DFT (PBEsol) predicts that rock-salt CTa [Fm-3m] has a V/N of 10.9 Å^3/atom. In the lab, CTa (Fm-3m) shows a volume of 11.04 Å³/atom (diffraction).
PET-OMAD-S (machine-learned potential) gives orthorhombic LiNOTi [Pmmn] a V/N of 9.0 Å^3/atom.
DFT (PBEsol) gives tetragonal C4Fe4U [I4/m] a density of states within about 0.2 eV of the Fermi energy of 0.979 states/eV per atom, a spin polarisation near the Fermi level of 28.46 % and a largest local spin magnetic moment μ_spin of 0.752 Bohr magnetons.
MS1 predicts that orthorhombic Ir4Nb3Ru5 [Pmmm] has an enthalpy of formation of -0.43 eV/atom.
HSE06+D3 predicts that monoclinic ordered Al0.25Ga0.75SCl [Cm] has an average electron effective mass of 0.43 m_0.
EAM (force field) predicts that chi-Co3W (+1.6% equibiaxial strain in (10-10), other strain components zero) has a strain energy of -48.96 meV per atom and an average in-plane stress (tensile positive) of -1.996 GPa.
DFT (r2SCAN) predicts that Sr3Ca3Pb10 [C2] has an average first-shell bond length around the Pb site of 3.463 Å.
hybrid DFT (HSE06) predicts that CdP2Sn chalcopyrite (under biaxial strain of +2% in the (100) plane) has a calculated E_gap of 1.07 eV. Experiment gives unstrained CdP2Sn (I-42d) a band gap of 1.14 eV.
PBEsol+DMFT predicts that tetragonal Fe2MnNi5 [I4/mmm] (under biaxial strain of -2% in the (001) plane) has a largest long-lived d-shell local moment in the paramagnetic state of 3.299 Bohr magnetons and a maximum instantaneous local moment of a d shell of 3.509 Bohr magnetons.
hybrid DFT (HSE06) predicts that Al2Ga2S5Se [C2] has a calculated E_g^dir of 2.348 eV and a reciprocal of the direction-averaged inverse hole effective mass of 0.615 m_0.
DFT (r2SCAN) predicts that tetragonal Fe4IrPdSi2 [P-4m2] has an enthalpy of formation of -0.29 eV/atom.
DFT (PBEsol) predicts that orthorhombic Ag2RbSe2Tl [Pmma] has a ΔE relative to the P-3m1 ordered structure (25% unlike pairs) of 19.08 meV per atom.
DFT (r2SCAN) predicts that trigonal Nb2O6Sr [P-31m] (external pressure of 7.5 GPa) (remark: doubtful) has an average electron effective mass of 1.56 m_0.
DFT (PBEsol) gives orthorhombic ordered Mo0.5W0.5Co2Ni [Cmmm] (under biaxial strain of -2.4% in the (010) plane) a calculated E_gap of 0.00 eV.
B3PW91 gives monoclinic Cd2SSe3Sn [Cm] (+2.4% strain applied along the [001] axis) a calculated E_gap of 2.43 eV.
DFT (r2SCAN) predicts that monoclinic BiBrCaSe2 [C2/m] (+1.5% equibiaxial strain in (001), other strain components zero) has a mean nearest-neighbor separation of 2.812 Å, a minimum first-shell distance around Se of 2.711 Å and a maximum distance from Se to its first-shell neighbors of 3.214 Å.